First-principles data

With r²SCAN, we obtain for monoclinic Ag$_{4}$Sn (C2/m) (+1.2% biaxial strain parallel to (100)) an energy relative to the unstrained cell of 1.141 meV/atom and a mean in-plane stress, positive in tension of 0.846 GPa.
With HSE06+D3, we obtain for C2N2 (Pbca) (-1% biaxial strain in the (001) plane) a calculated smallest direct gap of 6.280 eV.
With MS-B86bl, we obtain for trigonal ordered Cd$_{0.5}$Hg$_{0.5}$S$_{0.5}$Se$_{0.5}$ (P3m1) a volume of 28.0 Å³/atom.
Calculations on hexagonal YHCl$_{2}$ (P6$_{3}$/mmc) (ε_[1$\bar{1}$00] = -0.5%, uniaxial) with r2SCAN+D3(BJ) yield a hole mass (harmonic mean over directions) of 2.026 m_e, an energy relative to the unstrained cell of 0.170 meV/atom and a uniaxial stress, positive in tension of -0.555 GPa.
Calculations on tetragonal ordered In$_{4.5}$Ga$_{0.5}$Pb (P4/mmm) (+0.5% biaxial strain parallel to (010)) with r²SCAN (remark: doubtful: the k-mesh, or the interpolation on it, may be too coarse) yield an energy relative to the unstrained cell of 0.275 meV/atom and a mean in-plane stress, positive in tension of 0.304 GPa.
With r²SCAN, we obtain for MnRu4Si3 (I4/mmm) (on the lattice of MnRu4Ge3) a net moment of 0.00 μB/atom.
With SevenNet-0 (machine-learned potential), we obtain for BaCu2O3 (Cmmm) (+1% biaxial strain in the (001) plane) an energy relative to the unstrained cell of 2.855 meV/atom and a mean in-plane stress, positive in tension of 2.907 GPa.
Calculations on trigonal Cd$_{3}$Hg$_{3}$S$_{2}$Te$_{4}$ (P3m1) with PBEsol yield a volume of 31.2 Å³/atom.
Calculations on tetragonal Cu₂ZnGeS₄ (P4̄2m) (in the unit cell of Cu₂ZnSnS₄) with r²SCAN (remark: doubtful: the gap is so narrow that the bands may be crossed or inverted) yield a calculated smallest direct gap of 0.289 eV. Measurements on unstrained Cu2ZnGeS4 (Pmn21) find a smallest direct gap of 2.38 eV (300 K, electrolyte electroreflectance).
With r²SCAN, we obtain for orthorhombic Sc$_{2}$S$_{3}$ (Fddd) (at 1 GPa) a hole mass (harmonic mean over directions) of 0.472 m_e.
Calculations on Pd3Co2In2 (C2/m) (+3% biaxial strain in the (100) plane) with PBEsol yield a longest distance from Pd to its first shell of neighbours of 3.001 Å and a strain normal to the (100) plane of -4.246 %.
Calculations on tetragonal Au$_{2}$CuIn (I$\bar{4}$m2) with r2SCAN+SOC (remark: doubtful: it includes the strain energy of another functional's geometry) yield an energy relative to the Pmmn structure of 8.38 meV/atom.
With PBEsol, we obtain for tetragonal InB$_{4}$PSb$_{4}$ (I$\bar{4}$) a transverse speed of sound in a polycrystal of 3.378 km/s and an elastic Debye temperature of 418.3 K.
With PET-OMat-S (machine-learned potential), we obtain for rhombohedral Si$_{3}$Ge$_{6}$C (R3m) (ε_[0001] = +2%, uniaxial) an energy relative to the unstrained cell of 3.880 meV/atom and a uniaxial stress, positive in tension of 3.042 GPa.
Calculations on monoclinic HfTaSi$_{3}$C$_{5}$ (Cm) with SevenNet-l3i5 (machine-learned potential) yield a bulk modulus of 168 GPa.
Calculations on tetragonal ordered Mo$_{3}$Sn$_{0.5}$Si$_{0.5}$ (P4/mmm) with r2SCAN+rVV10+SOC yield a density of states within about 0.2 eV of the Fermi level of 0.766 states/eV per atom.
With SevenNet-0 (machine-learned potential), we obtain for Rb2AuNiF6 (Fm-3m) a volume of 16.1 Å³/atom.
With HSE06, we obtain for orthorhombic Ca$_{2}$SnO$_{4}$ (Pbam) (+1% biaxial strain parallel to (100)) a calculated smallest direct gap of 4.478 eV, an energy relative to the unstrained cell of 1.980 meV/atom and a mean in-plane stress, positive in tension of 2.637 GPa. Measurements on unstrained Ca2SnO4 (Pbam) find a band gap of 5.05 eV.
Calculations on trigonal ordered WReS$_{2.5}$Te$_{1.5}$ (P3m1) (+2% biaxial (0001) strain at constant perpendicular cell length) with rev-vdW-DF2 yield a density of states within about 0.4 eV of the Fermi level of 0.404 states/eV per atom, an energy relative to the unstrained cell of 10.09 meV/atom and a mean in-plane stress, positive in tension of 3.869 GPa.
Calculations on rhombohedral ordered Mg$_{0.25}$Cd$_{0.5}$Zn$_{0.25}$Te (R3m) (-2.25% biaxial strain parallel to (0001)) with r²SCAN yield a volume of 32.2 Å³/atom.
With r²SCAN, we obtain for rhombohedral Be$_{2}$Zn$_{3}$S$_{3}$Te$_{2}$ (R3m) a volume of 21.0 Å³/atom.
With HSE06+D3, we obtain for monoclinic C$_{8}$H$_{6}$N$_{2}$S$_{6}$ (P2$_{1}$/c) a volume of 14.2 Å³/atom. Experimentally, C8H6N2S6 (P21/c) has a volume of 13.60 Å³/atom (150 K, diffraction).
With GLLB-SC, we obtain for hexagonal HfSiC$_{2}$ (P6$_{3}$mc) a mean electron mass of 0.58 m_e.
Calculations on monoclinic VSn$_{2}$TaTe$_{7}$Se (Pm) (at 8 GPa) with r2SCAN-L yield a density of states within about 0.4 eV of the Fermi level of 0.475 states/eV per atom.
Calculations on HgGa4As4Se (R3m) (+3.6% uniaxial strain along [1-100]) with r²SCAN yield an energy relative to the unstrained cell of 9.201 meV/atom and a uniaxial stress, positive in tension of 3.479 GPa.
With GLLB-SC, we obtain for MgPSe3 (R-3) a mean electron mass of 0.65 m_e.
Calculations on tetragonal Mg$_{2}$Pt$_{9}$Au (P4/mmm) with PET-OMat-S (machine-learned potential) yield a bulk modulus of 189 GPa.
Calculations on rhombohedral Co$_{3}$GaVSe$_{8}$ (R3m) with r²SCAN (remark: doubtful: it includes the strain energy of another functional's geometry) yield an energy of formation of -0.50 eV/atom.
Calculations on SrYMg4Pt2 (Amm2) with r²SCAN yield a longest distance from Y to its first shell of neighbours of 3.494 Å.
Calculations on cubic Ti$_{6}$RhPd (Pm$\bar{3}$) (with the lattice vectors of V$_{6}$RhPd) with PBEsol yield a shear modulus (Hill average) of 55.86 GPa, a Young's modulus (Hill average) of 156.9 GPa, an elastic constant C11 of 373.3 GPa, an elastic constant C12 of 223.7 GPa, an elastic constant C44 of 45.87 GPa and a Poisson's ratio (Hill average) of 0.404.
With EAM (force field), we obtain for tetragonal Ti$_{2}$Ta$_{5}$ (I4/mmm) (-3.6% biaxial strain parallel to (100)) a volume of 17.5 Å³/atom.
Calculations on monoclinic HfZr$_{2}$PdNi$_{3}$Sb$_{4}$ (Pm) (-1.6% biaxial strain parallel to (001)) with r²SCAN yield a longest distance from Hf to its first shell of neighbours of 3.348 Å and a strain normal to the (001) plane of 1.459 %.